DFT results

CoFe [Cmmm, #65], (010) face, film 4.0 angstroms in thickness by DFT-PBE -> magnetic moment 2.28 μB/atom
Cd2ZnTe3 [Imm2, #44], (100) face, film 4.5 angstroms in thickness by HSE06@PBE -> CBM depth below vacuum 3.04 eV
magnesium tin nitride (MgSnN2) [R3m, #160] by DFT-HSE06 -> calculated maximum gap around the Fermi energy 0.698 eV, calculated HOMO-LUMO gap 0.698 eV [observed: MgSnN2 (alloy, Fm-3m): band gap = 2.3 eV]
TaNb2C3 [Immm], (001) surface, 19.0 Å film by DFT-PBEsol -> electronic DOS in a window of about ±0.2 eV centered on the Fermi energy 0.385 states/eV per atom
TiMo3CN3 [P3m1] by DFT-r2SCAN -> electronic DOS in a window of about ±0.4 eV centered on the Fermi energy 0.484 states/eV per atom
zinc(II) sulfide (ZnS) [R3m, #160], neutral V_Zn (site 1 of 4), cell size N_atoms = 32 by vdW-DF2 -> calculated maximum gap around the Fermi energy 2.396 eV, calculated HOMO-LUMO gap 0.000 eV [observed: undoped ZnS (phase not stated): band gap = 3.54 eV (300 K, direct)]
scandium orthotantalate (ScTaO4) [Pc, #7] by DFT-PBE (remark: doubtful: it includes the strain energy of another functional's geometry) -> E_f -3.13 eV/atom
HfZrTaNb2N5 [Imm2, #44] by DFT-r2SCAN -> electronic DOS in a window of about ±0.4 eV centered on the Fermi energy 0.360 states/eV per atom
Cd2SeTe [R3m], neutral Cd vacancy (next to 1 Se and 3 Te), 28-atom cell by DFT-r2SCAN (remark: doubtful: the moment doesn't fit the electron count, so bands are partly filled on this k-mesh) -> calculated maximum gap around the Fermi energy 0.678 eV, calculated HOMO-LUMO gap 0.000 eV
Sc3In2N5 [Immm, #71], (010) face, film 9.1 angstroms in thickness by RPBE -> ionization potential (IP) 3.85 eV
Ga2AlSb3 [I-4m2], (100) surface, 4.4 Å film by HSE06@PBE -> CBM depth below vacuum 3.68 eV
TaV [P2_1/m, #11] by RPBE -> calculated band-gap energy 0.00 eV
WMo2 [Fmmm, #69] by DFT-PBE -> electronic DOS in a window of about ±0.2 eV centered on the Fermi energy 0.572 states/eV per atom, average Fermi velocity 7.462 10⁵ m/s
CuInF4 [C2/m, #12], (100) face, film 13.7 angstroms in thickness by PBE+U+D3(BJ) (remark: doubtful) -> γ_surf 1.02 J/m^2
Ni4Pt2GeSi5 [Pm, #6] by DFT-PBE -> density 8.861 g/cm^3, average nearest-neighbor distance ⟨dNN⟩ 2.368 Å, unit cell dimension a 5.809 Å, cell length b 3.368 Å, c lattice constant 8.043 Å, lattice angle β of the conventional cell 93.55 deg
Al5GaP2As4 [Cm, #8] by PET-OMat-S (machine-learned potential) -> bulk modulus B0 70 GPa
Ge3Si3N8 [R3, #146], C_N (next to 2 Ge and 1 Si), sublattice concentration 1/16 by DFT-PBE -> calculated maximum gap around the Fermi energy 1.387 eV, calculated HOMO-LUMO gap 0.890 eV
monoclinic strontium zinc tungstate by DFT (LDA) -> average volume per atom 12.1 Å3/atom [observed: volume = 12.52 Å³/atom (diffraction)]
α-germanium monoselenide [Pnma, #62], ultrathin sheet, layer number N = 1 by DFT (LDA) -> cleaving energy 0.43 J/m^2
lithium iodide (LiI) [P6_3mc, #186], (10-10) face, film 7.9 angstroms in thickness by DFT-HSE06 -> calculated band-gap energy 5.44 eV [observed: LiI (P63mc): optical gap = 6.12 eV (film, exciton spectrum)]
SiC3 [P-4m2] by MEAM (force field) -> average volume per atom 7.0 Å3/atom
PbBi2TiO6 [R3, #146], neutral Li_i, 30-atom host supercell, chemical potentials taken from the elemental phases by rSCAN (remark: doubtful: it includes the strain energy of another functional's geometry) -> formation energy E_f -0.72 eV
CaBe2Ge2 [P4/nmm, #129] by DFT-PBEsol -> E_f -0.31 eV/atom
Ni2Cu3 [C2/m, #12], (001) face, film 8.0 angstroms in thickness by DFT-r2SCAN (remark: doubtful) -> electronic DOS in a window of about ±0.2 eV centered on the Fermi energy 0.949 states/eV per atom